Calculated properties

1. orthorhombic NaC [Immm]: r²SCAN mean atomic volume 17.5 Å3/atom; vs experiment: volume = 18.05 Å³/atom (diffraction)
2. cubic Zr3ZnC [Pm-3m]: r²SCAN mean atomic volume 18.3 Å3/atom
3. rhombohedral Sr3VPO8 [R3m]: SevenNet-0 (machine-learned potential) mean atomic volume 14.0 Å3/atom
4. tetragonal NbAu [P4/mmm]: HISS mean atomic volume 17.2 Å3/atom
5. Mg2SiGeAs4 [I-4]: GGA-PBEsol mean atomic volume 24.0 Å3/atom
6. wurtzite BeTe: GFN1-xTB (tight binding) mean atomic volume 21.4 Å3/atom
7. Sn2GeSi [C2], +2.4% uniaxial strain along [100]: HSE mean atomic volume 28.0 Å3/atom
8. orthorhombic Sc3Sb2Se [Immm], -3.6% uniaxial strain along [100]: r²SCAN mean atomic volume 23.4 Å3/atom
9. orthorhombic NbNS [Immm]: PET-MAD-S 1.6 (machine-learned potential) mean atomic volume 14.4 Å3/atom
10. tetragonal MgGeN2 [I-42d], -3.6% biaxial strain in the (110) plane: PET-OMat-S (machine-learned potential) mean atomic volume 11.6 Å3/atom
11. monoclinic RbTlIn2Cl4 [P2/m], +3.6% biaxial strain in the (010) plane: LDA mean atomic volume 31.4 Å3/atom
12. InGa3As2Sb2 [Amm2]: MS0 mean atomic volume 27.4 Å3/atom
13. tetragonal ordered KLiSe0.5Te0.5 [P4mm], +1.2% uniaxial strain along [110]: HSE mean atomic volume 27.4 Å3/atom
14. CSi3 [C2/m]: GGA-PBEsol mean atomic volume 14.8 Å3/atom
15. rhombohedral SnPb3O6 [R3]: r²SCAN mean atomic volume 18.8 Å3/atom
16. hexagonal Ti4AsInN2 [P-6m2]: optB88-vdW mean atomic volume 13.8 Å3/atom
17. tetragonal YCdCu [I4mm]: PET-OMAD-S (machine-learned potential) mean atomic volume 20.0 Å3/atom
18. rhombohedral BaScSe2 [R-3m]: HISS mean atomic volume 26.4 Å3/atom
19. Ni2In-type CaH2, started as P63/mmc: PET-OMAD-S (machine-learned potential) mean atomic volume 10.7 Å3/atom; vs experiment: CaH2 (Pnma): volume = 12.25 Å³/atom (150 K, diffraction)
20. cubic CsKHgTe [F-43m]: HSE mean atomic volume 42.1 Å3/atom
21. rhombohedral HfSeH2 [R3m]: PET-OMAD-S (machine-learned potential) mean atomic volume 11.6 Å3/atom
22. In4Ga3P3As4 [R3m]: PBE0 mean atomic volume 24.8 Å3/atom
23. orthorhombic ordered RhCd0.5Hg1.5 [Cmmm], +1.5% uniaxial strain along [010]: r²SCAN mean atomic volume 18.1 Å3/atom
24. bct Si [I4/mmm]: r²SCAN+rVV10 mean atomic volume 21.1 Å3/atom; vs experiment: Si (Fd-3m): volume = 20.02 Å³/atom (diffraction)